crystal, symmetry, case, theory, remark, result, measured
MgCdO2, I-42d, -, mBJ, -, mean electron effective mass 0.40 m_e, -
SbN9, R-3, at 8 GPa, r²SCAN+D3(BJ), -, lattice constant a 6.783 Å; lattice constant c 17.48 Å; density 3.545 g/cm³; mean distance to the nearest neighbour 1.258 Å; shortest distance from Sb to its first shell of neighbours 2.180 Å; longest distance from Sb to its first shell of neighbours 2.180 Å, -
Al2 Cu1 Rh1, "P4/mmm, tetragonal", -, HSE, -, bulk modulus 168 GPa, -
Mg6 S5 Se1, "P-3m1, trigonal", -, MACE-MPA-0 (machine-learned potential), without LO-TO splitting, highest zone-center phonon frequency 392 cm-1, -
CdI2-type silicon(IV) sulfide, -, at 1.5 GPa, HSE06+D3(BJ), -, calculated smallest direct gap 2.877 eV, -
Ag1 I2 Li4 N1, "Immm, orthorhombic", -, GGA-PBEsol, -, calculated band gap 1.3 eV, -
B1 Ga2 In1 P1 Sb3, "Cm, monoclinic", -, GGA-PBEsol, -, volume 25 Å³/atom, -
CsRbKBi, F-43m, on the lattice of CsRbKSb, r²SCAN, -, mean distance to the nearest neighbour 3.807 Å; mean distance from the Bi site to its 8 nearest neighbours 3.807 Å, -
C6 Nb1 V1 W4, "P-6m2, hexagonal", -, r²SCAN, -, formation energy -0.2 eV/atom, -
Fe2Ni3Ag, P4/mmm, -, GGA-PBEsol, -, lowest optical phonon at the zone centre (negative if imaginary) 87.85 cm⁻¹, -
Bi1 F1 O2 Pb1, "P21/m, monoclinic", -1.5% uniaxial strain along [001], r²SCAN, -, longest distance from O to its first shell of neighbours 2.468 Å, -
lithium triniobate (LiNb3O8), "C2/c, monoclinic", -, r²SCAN, -, static dielectric constant 30, "LiNb3O8 (P21/c): static permittivity 34 (ceramic, at microwave frequency)"
calcium selenogallate (CaGa2Se4), "I422, tetragonal", -, DFT-LDA, -, formation energy -1.0 eV/atom, -
Nb1 Si1 Ti1, "I4/mmm, tetragonal", -, HSE03, -, density of states within about 0.4 eV of the Fermi level 0.510 states/eV per atom, -
S2 Se2 Sn1 Ti1, "P3m1, trigonal", at 8 GPa, r²SCAN+rVV10, without LO-TO splitting, highest zone-center phonon frequency 379 cm-1, -
Pt3 V1 Zn2, "P4/mmm, tetragonal", -, HSE, -, elastic constant C33 282.9 GPa; elastic constant C44 98.52 GPa; Poisson's ratio (Hill average) 0.312; longitudinal speed of sound in a polycrystal 4.676 km/s; transverse speed of sound in a polycrystal 2.443 km/s; elastic Debye temperature 336.5 K, -
Se4 Ti1 Zr1, "P2/m, monoclinic", -, HSE06+D3(BJ), -, lowest optical phonon at the zone centre (negative if imaginary) 38.59 cm⁻¹, -
SrCaAu2Sb2, Cm, -, PET-OMAD-S (machine-learned potential), -, highest zone-centre vibration of the computed cell 181.6 cm⁻¹, -
SrPtSi3, I4mm, -, PET-OMAD-S (machine-learned potential), -, elastic constant C44 57.89 GPa; Poisson's ratio (Hill average) 0.290; longitudinal speed of sound in a polycrystal 4.939 km/s; transverse speed of sound in a polycrystal 2.684 km/s; elastic Debye temperature 339.2 K, "Debye temperature 343 K (polycrystal, calorimetric, low-temperature heat capacity)"
Ge12 Si3 Sn1, "P3m1, trigonal", -, PET-MAD-S 1.6 (machine-learned potential), without LO-TO splitting, highest zone-center phonon frequency 394 cm-1, -
TiWPtCu, Pmmm, -, GGA-PBEsol, -, lowest optical phonon at the zone centre (negative if imaginary) 109.6 cm⁻¹; electron-phonon coupling constant λ 0.512; electrons' mean free path at 300 K 5.248 nm, -
Br6 K1 Na1 Sr2, "R3, rhombohedral", -, DD-PBE0+SOC, -, calculated smallest direct gap 7.219 eV, -
Au1 Ni1 Sb1 Sn1, "P3m1, trigonal", -, r²SCAN, -, "density of states within about 0.2 eV of the Fermi level 0.412 states/eV per atom; mean Fermi velocity 7.348 10⁵ m/s; Drude plasma energy (mean over directions) 5.915 eV; Drude plasma energy (in the basal plane) 6.439 eV; Drude plasma energy (along c) 4.693 eV; resistivity times mean free path, ρλ (mean over directions) 11.89 10⁻¹⁶ Ω m²", -
Ca1 Cu2 Ge2 Y1, "P-3m1, trigonal", -, HSEsol, -, volume 19 Å³/atom, -